DFT results

Task: estimate the r2SCAN result for FeSi-type RuGe (uniaxial strain ε = -2% along [001]).
Answer: density 10.14 g/cm³, mean distance to the nearest neighbour 2.447 Å, shortest distance from Ge to its first shell of neighbours 2.447 Å, longest distance from Ge to its first shell of neighbours 3.046 Å and mean transverse strain 0.753 %

Q: What does r2SCAN give for Al3NiIr2Ti3 [#189] (biaxial ε∥ = +4.5%, (0001) plane)?
A: The lowest optical phonon at the zone centre (negative if imaginary) is 83.86 cm⁻¹.

Q: What does PBEsol on HSE06 bands with spin–orbit coupling give for ZnMg2O3 [#71] (uniaxial strain ε = +1.6% along [001])?
A: The electron mobility at 300 K (mean over directions) is 227.8 cm²/(V s), the electron mobility at 300 K (along the stress) is 234.6 cm²/(V s) and the electron mobility at 300 K (across the stress, on average) is 224.4 cm²/(V s).

Q: What does PBEsol give for Co2RuScC [#123] (biaxial ε∥ = -2%, (001) plane)?
A: The net magnetic moment is 0.18 μB/atom.

Q: What does r²SCAN+SOC give for TaNbSn [I4mm]?
A: The volume is 19.0 Å³/atom.

Q: What does r²SCAN+SOC give for Pt2TiScCa [#119]?
A: The formation energy is -0.97 eV/atom.

Task: estimate the LDA result for PtMo3S7Te [#156].
Answer: density of states within about 0.4 eV of the Fermi level 0.272 states/eV per atom

Q: What does DD-r²SCANH give for SrSnO3 [Cmcm]?
A: The calculated band gap is 5.35 eV.
When SrSnO3 (perovskite, Pnma) is measured, the optical gap is 4.06 eV.

Task: estimate the HSE06 result for FeVSb [#194] (uniaxial strain ε = +3% along [1-100]) (remark: doubtful).
Answer: net magnetic moment 0.77 μB/atom

Q: What does PBEsol+DMFT give for CrCu8 [I4/mmm]?
A: The largest lasting moment of a d shell in the paramagnet is 4.084 μB and the largest instantaneous moment of a d shell is 4.202 μB.

Task: estimate the r²SCAN+rVV10 result for Hf2TiMnAl3 [P6mm] (remark: doubtful).
Answer: formation energy -0.36 eV/atom

Task: estimate the GW (G0W0@r²SCAN) result for ordered Cd0.25Zn0.75O [#115].
Answer: calculated smallest direct gap 1.548 eV
In experiments on Cd0.25Zn0.75O (alloy, P63mc), the band gap is 2.46 eV (film, near-band-edge luminescence).

Task: estimate the PBEsol result for In2GaAlN4 [P-42m] (-1% biaxial strain in the (001) plane).
Answer: energy relative to the unstrained cell 1.766 meV/atom and mean in-plane stress, positive in tension -1.995 GPa

Task: estimate the r2SCAN result for MgZn3O4 [P-4m2] (+1% biaxial strain in the (001) plane).
Answer: calculated band gap 1.71 eV
As measured, Mg0.25Zn0.75O (alloy, wurtzite, P63mc) has a band gap of 3.8 eV (film, 300 K, optical absorption).

Q: What does r2SCAN give for PbCd2S2Te [#119]?
A: The volume is 31.9 Å³/atom.

Task: estimate the HSE06 result for TaSi7C2Ge6 [#44].
Answer: density of states within about 0.4 eV of the Fermi level 0.175 states/eV per atom

Q: What does SCAN+rVV10 give for MoTiS2Te2 [#156] (sheared by +3% between the [11-20] and [0001] axes)?
A: The density of states within about 0.2 eV of the Fermi level is 0.246 states/eV per atom, the energy relative to the unstrained cell is -0.101 meV/atom and the shear stress is 0.304 GPa.

Task: estimate the r2SCAN result for Ti4Ta4CrMo [P-1] (-1.2% biaxial strain in the (001) plane) (remark: without LO-TO splitting).
Answer: highest zone-center phonon frequency 260 cm-1

Task: estimate the r²SCAN+D3(BJ)-ATM result for TaBa2KO5 [#71].
Answer: calculated band gap 3.74 eV

Task: estimate the WC+SOC result for GaNaS2 [#164].
Answer: hole mass (harmonic mean over directions) 0.564 m_e

Task: estimate the LAK result for CdCuAs [#186].
Answer: density of states within about 0.2 eV of the Fermi level 0.058 states/eV per atom

Q: What does PBEsol give for lithium triniobate [#8] (remark: doubtful)?
A: The mean electron effective mass is 2.92 m_e.

Task: estimate the PBEsol result for rock-salt sodium chloride (biaxial ε∥ = +0.8%, (110) plane) (remark: without LO-TO splitting).
Answer: highest zone-center phonon frequency 167 cm-1
In the lab, NaCl (Fm-3m) shows a highest zone-centre phonon of 164 cm⁻¹ (film, far-infrared transmission).

Q: What does PET-OMAD-S (machine-learned potential) give for fluorite-type Sn2Pt [#225]?
A: The volume is 22.4 Å³/atom.
Measurements on Sn2Pt (Fm-3m) find a volume of 22.19 Å³/atom (diffraction).

Task: estimate the r2SCAN result for Nb4B2SnSe [#187] (with the lattice vectors of Nb4B2SnS).
Answer: mean distance to the nearest neighbour 2.384 Å and mean distance from the Se site to its 6 nearest neighbours 2.654 Å

Task: estimate the M08-HX result for Rh3P3I4Cl2 [#8].
Answer: calculated band gap 3.51 eV

Q: What does PET-OMat-S+D3(BJ) (machine-learned potential) give for AlGaIn2Sb4 [#115]?
A: The lowest optical phonon at the zone centre (negative if imaginary) is 34.74 cm⁻¹, the mean lattice thermal conductivity at 300 K is 9.427 W/(m K), the lattice thermal conductivity across the c axis at 300 K is 9.867 W/(m K), the lattice thermal conductivity along the c axis at 300 K is 8.547 W/(m K) and the mean lattice thermal conductivity at 300 K with a single isotope of each element is 9.491 W/(m K).

Task: estimate the MS2 result for GaCuCl4 [#82] (biaxial ε∥ = +2%, (001) plane).
Answer: calculated band gap 2.30 eV

Task: estimate the rMS-RPBEl result for orthorhombic osmium diboride (at a pressure of 6 GPa).
Answer: volume 9.0 Å³/atom
Measurements on OsB2 (Pmmn) at ambient pressure find a volume of 9.18 Å³/atom (diffraction).

Task: estimate the HSE06 result for KFeF6 [R-3m].
Answer: formation energy -2.17 eV/atom

Q: What does WC give for MgLa2Y [P4mm] (+1.6% biaxial strain in the (001) plane, other dimensions held)?
A: The density of states within about 0.2 eV of the Fermi level is 1.395 states/eV per atom and the mean Fermi velocity is 2.659 10⁵ m/s.

Task: estimate the HSE06 result for ordered Ge1.5Si1.5C [#25] (at a pressure of 6 GPa).
Answer: lowest optical phonon at the zone centre (negative if imaginary) 85.51 cm⁻¹